Calculated properties

Calculations on AlCo2Si2 (P-3m1) with PET-OMat-S (machine-learned potential) yield a mean atomic volume of 12.5 Å^3/atom. Calculations on La3AlO (Pm-3m) with mBEEF yield a density of states within about 0.2 eV of the Fermi energy of 0.623 states/eV per atom. Calculations on BaAu2SiTe3Se (P1) with hybrid DFT (HSE06) yield a computed electronic band gap of 1.13 eV. With MACE-MPA-0 (machine-learned potential), we obtain for Cr3MnIn2 (P4mm) a bulk modulus K of 87 GPa. Calculations on Al4PAsSb2 (Pmm2) with HISS yield a computed minimum direct band gap of 1.838 eV and a directionally averaged hole effective mass (harmonic mean) of 0.264 mₑ. Calculations on MgZn4Se3Te2 (R3m) (-1% biaxial strain in the (0001) plane) with hybrid DFT (HSE06) (remark: without LO-TO splitting) yield a highest-frequency Γ mode without LO–TO splitting of 316 cm-1. Calculations on dihafnium nitride (P42/mnm) with optB88-vdW yield a mean atomic volume of 15.4 Å^3/atom. Calculations on T′-lanthanum cuprate (ε_biax = +3% in the (110) plane, all other strains zero) with hybrid DFT (HSE06) yield a lowest optical phonon frequency at Γ (imaginary shown as negative) of 93.35 cm-1. Calculations on wurtzite cadmium telluride (P63mc) with DFT (LDA) yield a computed electronic band gap of 0.75 eV. Experiment gives CdTe (wurtzite, P63mc) a band gap of 1.53 eV (nanostructure, micro-photoluminescence). Calculations on Ag2K2SeTe (P-6m2) with DFT-PBEsol yield a mean atomic volume of 28.8 Å^3/atom. Calculations on MnMg4Se2Te3 (Imm2) (in the Cd4MnSe2Te3 lattice) with DFT-PBEsol (remark: without LO-TO splitting) yield a highest-frequency Γ mode without LO–TO splitting of 286 cm-1. With GW (G0W0 from r2SCAN), we obtain for Mg4BeS4Te (R3m) a computed minimum direct band gap of 2.665 eV.